DFT results

Q: What does DFT-LDA give for CuHg2AlTe4 [Pmn21]?
A: The volume per atom is 29.7 Å^3/atom.

Task: estimate the DFT (r2SCAN) result for CoAg2Cu2 [I4/mmm] (+2% biaxial strain in the (001) plane).
Answer: volume per atom 13.9 Å^3/atom

Q: What does hybrid DFT (HSE06) give for the chromium indium phosphide Cr6InP [Pm-3]?
A: The volume per atom is 12.2 Å^3/atom.

Task: estimate the MACE-MPA-0 (machine-learned potential) result for SiO2 [P6_322].
Answer: volume per atom 16.3 Å^3/atom
Experiment gives SiO2 (P3221) a volume of 12.56 Å³/atom (298 K, diffraction).

Q: What does hybrid DFT (HSE06) give for the lithium calcium magnesium iodide Li2CaMgI6 [R3]?
A: The volume per atom is 33.7 Å^3/atom.

Q: What does EAM (force field) give for intermetallic WAu5 [P-62m] ((0001) plane strained biaxially by +2.4%)?
A: The volume per atom is 17.7 Å^3/atom.

Q: What does DFT (PBEsol) give for the copper germanide Cu5Ge [R32]?
A: The volume per atom is 11.9 Å^3/atom.

Task: estimate the DFT (r2SCAN) result for CuAlSTe [P1].
Answer: volume per atom 22.7 Å^3/atom

Task: estimate the DFT (PBEsol) result for CsK2RhO2 [I4/mmm] (+2% biaxial strain in the (001) plane).
Answer: volume per atom 23.6 Å^3/atom

Task: estimate the PET-OMat-S (machine-learned potential) result for intermetallic Ni2Pd4Cu3Sn3 [P3m1].
Answer: volume per atom 15.1 Å^3/atom

Task: estimate the DFT (PBEsol) result for intermetallic CoPt4 [I4/mmm] ((001) plane strained biaxially by +0.8%).
Answer: volume per atom 14.3 Å^3/atom

Task: estimate the PET-OMat-S (machine-learned potential) result for cubic Laves phase PuPt2.
Answer: volume per atom 19.1 Å^3/atom
Measurements on it find a volume of 18.53 Å³/atom (diffraction).

Q: What does DFT (PBEsol) give for the strontium aluminum indium oxide Sr6AlInO2 [Fm-3m]?
A: The volume per atom is 27.1 Å^3/atom.

Task: estimate the DFT (PBEsol) result for CaCd2SSe2 [Imm2].
Answer: volume per atom 28.8 Å^3/atom

Task: estimate the PET-MAD-S 1.6+D3(BJ) (machine-learned potential) result for SbO2IF8 [P2_1/c].
Answer: volume per atom 13.4 Å^3/atom
In the lab, it shows a volume of 14.60 Å³/atom (diffraction).

Q: What does DFT (PBEsol) give for intermetallic MnCr2Co5 [Cmmm]?
A: The volume per atom is 10.2 Å^3/atom.

Q: What does MACE-MPA-0 (machine-learned potential) give for HfFe2B2 [I4/mmm] (-0.75% biaxial strain in the (001) plane)?
A: The volume per atom is 10.3 Å^3/atom.

Task: estimate the DFT (r2SCAN) result for the tungsten vanadium oxide WV3O8 [Immm].
Answer: volume per atom 10.4 Å^3/atom

Task: estimate the optPBE-vdW result for the titanium niobium nitride TiNbN2 [R-3m].
Answer: volume per atom 10.3 Å^3/atom

Q: What does DFT (PBEsol) give for CoCu5Pd3 [Imm2] (at 5 GPa)?
A: The volume per atom is 12.1 Å^3/atom.

Task: estimate the DFT (PBEsol) result for the manganese nickel molybdenum oxide Mn2NiMoO6 [R3] (external pressure of 4 GPa) (remark: doubtful).
Answer: volume per atom 9.4 Å^3/atom

Q: What does PET-OMat-S (machine-learned potential) give for HgZn4S3Se2 [Imm2] ((100) plane strained biaxially by +2.4%)?
A: The volume per atom is 23.5 Å^3/atom.

Q: What does r²SCAN+D3(BJ) give for Sn5S4Se6 [C2/m]?
A: The volume per atom is 25.0 Å^3/atom.

Q: What does DFT (PBEsol) give for the strontium iron aluminum selenide SrFeAlSe4 [P4/nbm]?
A: The volume per atom is 25.5 Å^3/atom.

Task: estimate the SevenNet-l3i5 (machine-learned potential) result for Tl3SeO4F [I4/mcm].
Answer: volume per atom 19.9 Å^3/atom

Q: What does DFT (r2SCAN) give for Sr3Pb3N2Bi2 [P-3m1]?
A: The volume per atom is 28.3 Å^3/atom.

Q: What does DFT (r2SCAN) give for the tungsten germanide WGe2 [P6_222]?
A: The volume per atom is 15.1 Å^3/atom.

Q: What does DFT (PBEsol) give for Mn2FeIr2CoAl2 [P-4m2]?
A: The volume per atom is 12.4 Å^3/atom.

Q: What does rVV10 give for Ge2H6Cl5SeTa [Cmc2_1]?
A: The volume per atom is 19.6 Å^3/atom.

Task: estimate the DFT (r2SCAN) result for In4NPBi2 [P3m1] (remark: doubtful: this method may have relaxed the cell to another structure than the given one).
Answer: volume per atom 28.3 Å^3/atom

Task: estimate the rVV10 result for C10H10AuN2Se8 [P-1].
Answer: volume per atom 14.8 Å^3/atom

Q: What does rev-vdW-DF2 give for WNb3S7Te [Pm]?
A: The volume per atom is 20.0 Å^3/atom.